Task: estimate the PET-OMat-S (machine-learned potential) result for ordered Ga0.2Al0.8N [I-4, tetragonal] (+1% strain applied along the [110] axis).
Answer: cell volume per atom 10.9 A^3/atom

Task: estimate the DFT-PBEsol result for Nb4Ta3W2 [P-3m1, trigonal].
Answer: cell volume per atom 17.0 A^3/atom

Q: What does DFT-PBEsol give for Ta8Co3NiAl12 [R-3m] (at 2.5 GPa)?
A: The cell volume per atom is 14.2 A^3/atom.

Q: What does DFT-PBEsol give for La2Rh4PtBi3 [P-4m2]?
A: The cell volume per atom is 21.6 A^3/atom.

Task: estimate the DFT (r2SCAN) result for Al3B5PSb7 [Pmm2, orthorhombic] (-2.4% strain applied along the [100] axis).
Answer: cell volume per atom 20.9 A^3/atom

Q: What does N12 give for GePt4S4Se [R3m, rhombohedral]?
A: The cell volume per atom is 16.1 A^3/atom.

Task: estimate the PET-OMat-S+D3(BJ) (machine-learned potential) result for O6P4S [P2_1/c, monoclinic] (pressure: 2 GPa).
Answer: cell volume per atom 14.3 A^3/atom

Q: What does DFT-PBEsol give for CrF6Pb [Fm-3m, cubic]?
A: The cell volume per atom is 19.2 A^3/atom.

Task: estimate the N12 result for SrCaMgH6 [P3m1].
Answer: cell volume per atom 10.8 A^3/atom

Q: What does DFT (r2SCAN) give for Cd3Se4Te4Zn5 [R3m, rhombohedral]?
A: The cell volume per atom is 27.9 A^3/atom.

Task: estimate the hybrid DFT (HSE06) result for BiCa2O6Sb [R-3, rhombohedral].
Answer: cell volume per atom 14.1 A^3/atom

Q: What does MEAM (force field) give for CoFeMn [Pnma, orthorhombic]?
A: The cell volume per atom is 11.6 A^3/atom.

Task: estimate the DFT (r2SCAN) result for ZrNb3Si2 [Fmm2] (-1% biaxial strain in the (010) plane).
Answer: cell volume per atom 16.7 A^3/atom

Task: estimate the hybrid DFT (HSE06) result for HgS2Se3Zn4 [R3m, rhombohedral] ((10-10) in-plane biaxial strain of -0.8%).
Answer: cell volume per atom 22.8 A^3/atom

Task: estimate the DFT-PBEsol result for MgLaNi2Al2 [P-3m1].
Answer: cell volume per atom 18.1 A^3/atom

Task: estimate the DFT (r2SCAN) result for NbSiV2 [Ama2, orthorhombic] ((100) in-plane biaxial strain of -0.5%).
Answer: cell volume per atom 14.0 A^3/atom

Q: What does hybrid DFT (HSE06) give for Al4Ga2N3P3 [Cm, monoclinic]?
A: The cell volume per atom is 15.0 A^3/atom.

Task: estimate the r²SCAN-L result for GaLu4Mg3 [P4/mmm, tetragonal].
Answer: cell volume per atom 24.1 A^3/atom

Task: estimate the optPBE-vdW result for C6H3F5O3Se [P-1, triclinic] (pressure: 1 GPa).
Answer: cell volume per atom 10.9 A^3/atom

Task: estimate the DFT (r2SCAN) result for H6Mg2Ru [Fm-3m, cubic] (+2% strain applied along the [111] axis).
Answer: cell volume per atom 8.1 A^3/atom

Task: estimate the SOGGA result for NbRh [Cmmm, orthorhombic].
Answer: cell volume per atom 15.3 A^3/atom
Experimentally, NbRh (P4/mmm) has a volume of 15.38 Å³/atom (diffraction).

Q: What does r²SCAN+D3(BJ) give for C8H5ClN4 [P-1, triclinic] (pressure: 4.5 GPa)?
A: The cell volume per atom is 8.9 A^3/atom.
Measurements on C8H5ClN4 (P-1) at ambient pressure find a volume of 11.48 Å³/atom (187 K, diffraction).

Q: What does PET-OMAD-S (machine-learned potential) give for CdK4Sn2Zn [C2/m, monoclinic] (C2/m ordering, 33% unlike pairs)?
A: The cell volume per atom is 35.4 A^3/atom.

Task: estimate the DFT-PBEsol result for NbNi4 [R-3m, rhombohedral].
Answer: cell volume per atom 12.0 A^3/atom